Calculated properties

- magnesium calcium aluminum oxide (MgCaAl₄O₈) (F-43m): MACE-MPA-0 (machine-learned potential) polycrystalline shear modulus in the Voigt-Reuss-Hill approximation 63.24 GPa, Hill Young's modulus E_H 168.5 GPa, C11 212.5 GPa, C12 144.8 GPa, C44 95.90 GPa, Poisson's ratio (Voigt–Reuss–Hill average) 0.332
- ruthenium tantalum oxide (RuTa₃O₈) (R-3): SevenNet-0 (machine-learned potential) softest optical mode frequency at q = 0 (negative if unstable) -74.25 cm^-1
- Y2Au2MgSn (P3m1): DFT-PBE formation energy per atom -0.7 eV/atom
- nitratine (NaNO3) (R-3c), +1.5% biaxial strain in the (0001) plane: PBE+D3(BJ) volume per atom 13 A^3/atom; vs experiment: unstrained NaNO3 (R-3c): volume 12.69 Å³/atom (diffraction)
- iron nickel oxide (Fe₃NiO₄) (Pmmm): DFT (LDA) (remark: doubtful: it includes the strain energy of another functional's geometry) formation energy per atom -1.0 eV/atom
- Ca₂NBr (R-3m): rev-vdW-DF2 volume per atom 20 A^3/atom
- intermetallic LiRh₄Au₂Cd (Pmmm): DFT-PBE DOS within ~0.2 eV of E_F 1.431 states/eV per atom
- zinc-blende CdTe (F-43m): rev-vdW-DF2 polycrystalline shear modulus in the Voigt-Reuss-Hill approximation 12.02 GPa, Hill Young's modulus E_H 32.54 GPa, C11 46.60 GPa, C12 32.17 GPa, C44 16.92 GPa; vs experiment: shear modulus 14.2 GPa, Young's modulus 37 GPa (zincblende), C11 53.5 GPa (cubic), C12 36.8 GPa (cubic, single crystal), C44 20.4 GPa (cubic)
- Ti2TaNbB8 (Pmmm): DFT-PBEsol volume per atom 9 A^3/atom
- KSbS2 (R-3m): PET-MAD-S 1.6+D3(BJ) (machine-learned potential) formation energy per atom -0.9 eV/atom
- baddeleyite (ZrO₂), uniaxial [010] strain of +1.5%, laterally clamped: DFT-PBEsol average nearest-neighbor distance 2.097 Å, shortest Zr–X distance (X in the first shell) 2.064 Å, maximum distance from Zr to its first-shell neighbors 2.282 Å
- indium gallium nitride (InGa₄N₅) (R3m), (0001) biaxial strain, ε = +1.5%: DFT-PBEsol m_e* 0.09 m₀
- CuO (P63mc): WC DOS within ~0.2 eV of E_F 1.115 states/eV per atom, avg. Fermi velocity v_F 2.283 10⁵ m/s
- galena (PbS): PBEsol0 calculated band-gap energy 1.4 eV; vs experiment: band gap 0.41 eV (cubic, 298 K)
- sodium lanthanum titanium sulfide (NaLaTi₂S₆) (P4/mmm): DFT-PBE formation energy per atom -1.4 eV/atom
- lithium hafnium nitride (Li₂HfN₂) (P-3m1): DFT-PBEsol polycrystalline shear modulus in the Voigt-Reuss-Hill approximation 126.5 GPa, Hill Young's modulus E_H 293.7 GPa, C11 389.1 GPa, C12 69.53 GPa, C13 58.94 GPa